When Tl<sub>2</sub>HSBr (space group P4mm, no. 99) is calculated with HSE06, the calculated electronic band gap is 2.0 eV. We ran r2SCAN on CuAgRhTa (space group F-43m, no. 216) and found that its calculated electronic band gap is 0.0 eV. When trigonal Se (space group P3<sub>1</sub>21, no. 152) (under biaxial strain of -0.8% in the (11-20) plane) is calculated with rMGGAC, the calculated electronic band gap is 1.7 eV. Experimentally, unstrained Se (P3121) has a band gap of 1.85 eV (300 K). When CaZnMo2O8 (space group I-4) is calculated with SG4, the calculated electronic band gap is 2.4 eV. We ran LDA on 4H-SiC (space group P6<sub>3</sub>mc, no. 186) (under biaxial strain of +0.5% in the (10-10) plane) and found that its calculated electronic band gap is 2.1 eV. Experiment gives unstrained SiC (4H, P63mc) a band gap of 3.26 eV (300 K). When Fe4GaZn (space group P-1) is calculated with r2SCAN+rVV10, the calculated electronic band gap is 0.0 eV. When Zn<sub>2</sub>MgSeTe<sub>2</sub> (space group P3m1, no. 156) is calculated with MS-PBEl, the calculated electronic band gap is 0.8 eV. When SrBa<sub>3</sub>N<sub>4</sub>Br<sub>2</sub> (space group P1, no. 1) is calculated with HSE06, the calculated electronic band gap is 0.0 eV. When Zn<sub>3</sub>Cu<sub>2</sub>Sc<sub>3</sub> (space group P-62m, no. 189) is calculated with HSE06, the calculated electronic band gap is 0.0 eV. We ran PBEsol on MgHg3S4 (space group P-43m) and found that its calculated electronic band gap is 0.4 eV. When Ga<sub>4</sub>AlNPAs<sub>3</sub> (space group Cm, no. 8) is calculated with evGW0@r2SCAN, the calculated electronic band gap is 1.1 eV. We ran HSE06 on InCuNiRh (space group F-43m, no. 216) and found that its calculated electronic band gap is 0.0 eV. We ran HSE06 on LaLuCu2O2Se2 (space group P4mm) (-2.4% uniaxial strain along [100]) and found that its calculated electronic band gap is 2.1 eV. When CuCsS (space group Cmcm, no. 63) (+2.4% uniaxial strain parallel to [010]) is calculated with PBEsol, the calculated electronic band gap is 1.5 eV. When Zn<sub>4</sub>HgTe<sub>5</sub> (space group R3m, no. 160) (+3% uniaxial strain parallel to [1-100]) is calculated with PBEsol, the calculated electronic band gap is 0.3 eV. When Ga<sub>2</sub>CaO<sub>4</sub> (space group Fd-3m, no. 227) is calculated with HSE06, the calculated electronic band gap is 4.5 eV. When InN (space group F-43m) is calculated with HSE06, the calculated electronic band gap is 0.5 eV. Experiment gives it a band gap of 0.61 eV (zincblende, direct). We ran HSE06 on Cd<sub>5</sub>Se<sub>3</sub>Te<sub>2</sub> (space group R3m, no. 160) and found that its calculated electronic band gap is 1.0 eV. Measurements on CdSe0.6Te0.4 (hexagonal, P63mc) find a band gap of 1.55 eV (film, optical absorption). When CoK<sub>2</sub>F<sub>2</sub>Br<sub>2</sub> (space group C2/m, no. 12) (under biaxial strain of +2% in the (001) plane) is calculated with r2SCAN+rVV10 (remark: doubtful: the cell isn't fully relaxed), the calculated electronic band gap is 1.6 eV. We ran HSE06 on Mg<sub>3</sub>NSb (space group Pm-3m, no. 221) (under biaxial strain of -1.6% in the (001) plane) (remark: doubtful: the k-points may have missed a band edge, or a crossing of bands) and found that its calculated electronic band gap is 1.4 eV. As measured, Mg3NSb (Pm-3m) has a smallest direct gap of 1.3 eV (film, 295 K, optical absorption onset). We ran HSE06 on CuLaO<sub>2</sub> (space group C2/m, no. 12) and found that its calculated electronic band gap is 3.9 eV. We ran r2SCAN on SnV<sub>2</sub> (space group I4/mmm, no. 139) (under biaxial strain of +2% in the (100) plane) and found that its calculated electronic band gap is 0.0 eV. We ran HSE06 on Bi<sub>2</sub>O<sub>2</sub>Se (space group I4/mmm, no. 139) (under biaxial strain of +1.5% in the (110) plane) and found that its calculated electronic band gap is 1.1 eV. We ran PBEsol on TiAuAgCs<sub>2</sub>S<sub>4</sub> (space group C222, no. 21) and found that its calculated electronic band gap is 1.3 eV. When Mo2CSi (space group Pmn21) is calculated with HSE06, the calculated electronic band gap is 0.0 eV. We ran PBEsol on Al5P2As3 (space group Imm2) (on the lattice of Ga5P2As3) and found that its calculated electronic band gap is 1.3 eV. We ran PBEsol on GaAl<sub>3</sub>YSr (space group R3m, no. 160) and found that its calculated electronic band gap is 0.0 eV. When AlCuBr<sub>4</sub> (space group I-4, no. 82) (at the lattice parameters of CuAlCl<sub>4</sub>) is calculated with PBEsol, the calculated electronic band gap is 2.5 eV. Experiment gives unstrained AlCuBr4 (P-42c) an optical gap of 4.39 eV (powder, diffuse reflectance onset). When VNi5 (space group P-62m) is calculated with HISS, the calculated electronic band gap is 0.0 eV. We ran HSE06 on Pd<sub>2</sub>CaP<sub>2</sub> (space group P4/mmm, no. 123) and found that its calculated electronic band gap is 0.0 eV. Experimentally, Pd2CaP2 (ThCr2Si2 type, I4/mmm) has a band gap of 0 eV (a metal, no gap). When InAgAuMg (space group F-43m, no. 216) is calculated with HSE06, the calculated electronic band gap is 0.0 eV. We ran HISS+SOC on HgZn3Se4 (space group Amm2) and found that its calculated electronic band gap is 1.7 eV.